Computed values

* As₂Cu₃I₂Ta in Cmm2, (010) plane strained biaxially by -1.5%: PW91 V/N 25 A^3/atom
* Te₈TiW in P422, (001) plane strained biaxially by -1.2%: DFT-PBEsol V/N 27 A^3/atom
* zincblende GeSi: DFT-PBEsol V/N 21 A^3/atom
* alpha-AlC₂Ti₃, (0001) plane strained biaxially by -2%: DFT-r2SCAN V/N 12 A^3/atom
* Cl₃Y in P6₃/m, -0.8% axial strain in the [0001] direction: DFT-r2SCAN V/N 24 A^3/atom [experiment: unstrained Cl3Y (C2/m): volume = 31.05 Å³/atom (diffraction)]
* CuPt-ordered AsIn₂P, (0001) plane strained biaxially by +3%: GFN1-xTB (tight binding) V/N 28 A^3/atom
* Ge₂O₆ScTa in Fm-3m, under 4.5 GPa pressure: MACE-MPA-0 (machine-learned potential) V/N 13 A^3/atom
* HgPbSTe in R3m, at 2 GPa: DFT-PBE V/N 34 A^3/atom
* anti-Ruddlesden–Popper Ba4As2O in I4/mmm: PET-OMat-S+D3(BJ) (machine-learned potential) V/N 33 A^3/atom
* Cr₂Ge₆Ti in C222, (001) plane strained biaxially by -4.5%: DFT-PBE V/N 14 A^3/atom
* As₃Ga₅N₂ in Imm2, under 3 GPa pressure: DFT-PBEsol V/N 17 A^3/atom
* GeSi2O6 in C222, +1% biaxial strain in the (100) plane: PET-OMat-S (machine-learned potential) V/N 15 A^3/atom
* Al₅BN₆ in R32: DFT (LDA) V/N 9 A^3/atom
* S₄Tl₂ZnZr in C2/m, (001) plane strained biaxially by +3%: DFT-PBE V/N 24 A^3/atom
* C₂N₃Nb₃Zr₂ in I4mm, (100) plane strained biaxially by -3%: DFT-PBE V/N 11 A^3/atom
* O₈Si₃Sn in P2/m, (001) plane strained biaxially by +0.8%: MACE-MPA-0 (machine-learned potential) V/N 9 A^3/atom
* Al₃As₄In in P-43m: MS2 V/N 24 A^3/atom
* monoclinic Cr3Se4 in C2/m, -1% uniaxial strain along [010]: DFT (LDA) V/N 18 A^3/atom
* S₂SeSn₄Te in Pmm2: rev-vdW-DF2 V/N 27 A^3/atom
* GeO₄Sn in Cmmm, (001) plane strained biaxially by +1%: rigid-ion Morse (force field) V/N 11 A^3/atom
* Pb5SSeTe3 in I4mm, +0.8% uniaxial strain along [001]: DFT-PBE V/N 33 A^3/atom
* V6OsGe in Pm-3, -1.5% uniaxial strain along [110]: DFT-PBE V/N 14 A^3/atom
* MoReS₂Se₂ in P3m1: DFT (LDA) V/N 18 A^3/atom
* AlAsGaN in P3m1: SevenNet-l3i5 (machine-learned potential) V/N 17 A^3/atom